Calculated properties

Task: estimate the PBE+D3(BJ) result for the (100) surface of α-PbO2-type GeO2 [Pbcn] (8.6 Å film).
Answer: conduction band minimum below the vacuum level 6.4 eV

Q: What does PBEsol give for the (112̄0) facet of Al1 B1 N2 [R3m] (film 7.1 angstroms in thickness)?
A: The conduction band minimum below the vacuum level is 2.9 eV.

Q: What does HSEsol give for the (010) facet of ordered Sc₀.₈Al₀.₂N [Immm] (film 8.9 angstroms in thickness)?
A: The conduction band minimum below the vacuum level is 2.9 eV.

Q: What does LDA give for a sheet of 1T-HfS2 [P-3m1] (2 layers)?
A: The conduction band minimum below the vacuum level is 5.5 eV.

Q: What does HSE06@PBE give for the (112̄0) facet of ordered Ga₀.₅Al₀.₅N [P3m1] (film 9.5 angstroms in thickness)?
A: The conduction band minimum below the vacuum level is 3.2 eV.

Task: estimate the LDA result for the (001) facet of K1 Na1 Te1 [Pnma] (film 9.2 angstroms in thickness).
Answer: conduction band minimum below the vacuum level 2.0 eV

Q: What does r2SCAN give for the (001) surface of Mg2ZnO3 [Immm] (9.1 Å film)?
A: The conduction band minimum below the vacuum level is 2.7 eV.

Task: estimate the r2SCAN result for a freestanding sheet of ε-indium monoselenide [P6̄m2] (2 ML).
Answer: conduction band minimum below the vacuum level 4.5 eV
Experiment gives InSe (layered, R3m) an electron affinity of 4.45 eV (few layers).

Task: estimate the WC result for a slab model of the (0001) surface of yttrium oxide (Y₂O₃) (thickness of about 10 Å, with substitution of the outermost Y by Al).
Answer: conduction band minimum below the vacuum level 2.3 eV

Q: What does LDA give for the (001) surface of wolframite-type ScTaO4 [P2/c] (10.2 Å film)?
A: The conduction band minimum below the vacuum level is 3.8 eV.

Q: What does PBE+D3(BJ) give for a slab model of the (0001) surface of carbon dioxide (CO₂) (thickness of about 8 Å, with substitution of the outermost O by S)?
A: The conduction band minimum below the vacuum level is 3.3 eV.

Q: What does r2SCAN give for a (110) film of HgTe (about 7 Å thick, with Se for the outermost Te)?
A: The conduction band minimum below the vacuum level is 4.9 eV.

Task: estimate the HSE06 result for the (001) facet of indium(I) iodide (InI) [Cmcm] (film 14.1 angstroms in thickness).
Answer: conduction band minimum below the vacuum level 3.4 eV

Q: What does LDA give for the (100) facet of Al4 As2 In1 P3 [Imm2] (film 8.0 angstroms in thickness)?
A: The conduction band minimum below the vacuum level is 4.4 eV.

Task: estimate the PBEsol+D3(BJ) result for the (100) surface of SnO2 [I4/m] (5.3 Å film).
Answer: conduction band minimum below the vacuum level 6.5 eV
As measured, SnO2 (P42/mnm) has an electron affinity of 5 eV.

Task: estimate the PBEsol+D3(BJ) result for a freestanding sheet of bismuth telluride (Bi₂Te₃) [R3̄m] (1L).
Answer: conduction band minimum below the vacuum level 4.4 eV
When Bi2Te3 (R-3m) is measured, the electron affinity is 5.2 eV.

Q: What does PBE0@PBE give for a freestanding sheet of ordered InSe₀.₅S₀.₅ [R3m] (1L) (remark: doubtful)?
A: The conduction band minimum below the vacuum level is 4.0 eV.

Q: What does PBE give for the (11-20) surface of Na3Li3Sb2 [P3m1] (7.6 Å film)?
A: The conduction band minimum below the vacuum level is 2.7 eV.

Q: What does HSE06 give for the (010) facet of Pb4 Se5 Sn1 [R3̄m] (film 8.6 angstroms in thickness)?
A: The conduction band minimum below the vacuum level is 3.5 eV.

Task: estimate the PBE result for the (0001) facet of tellurium-I (film 11.9 angstroms in thickness).
Answer: conduction band minimum below the vacuum level 5.0 eV
Measurements on Te (P3121) find an electron affinity of 4.6 eV.

Q: What does r2SCAN give for a sheet of In2TeSe [P63mc] (3 layers) (remark: doubtful)?
A: The conduction band minimum below the vacuum level is 4.1 eV.

Task: estimate the HSE06@PBE result for a freestanding sheet of Ge1 Sb2 Se4 (remark: doubtful: the step to a band edge, which was taken from another method's bands, may not hold here).
Answer: conduction band minimum below the vacuum level 4.6 eV

Q: What does PBE0@PBE give for the (010) facet of demicheleite-(I) (bismuth sulfoiodide) (film 8.4 angstroms in thickness)?
A: The conduction band minimum below the vacuum level is 3.4 eV.
Measurements on BiSI (Pnma) find an electron affinity of 4.3 eV (film, nanostructure, UPS ionisation energy minus optical gap).

Q: What does r2SCAN give for the (112̄0) facet of wurtzite boron nitride (film 5.1 angstroms in thickness)?
A: The conduction band minimum below the vacuum level is 2.3 eV.
In the lab, BN (cubic, F-43m) shows an electron affinity of -0.3 eV.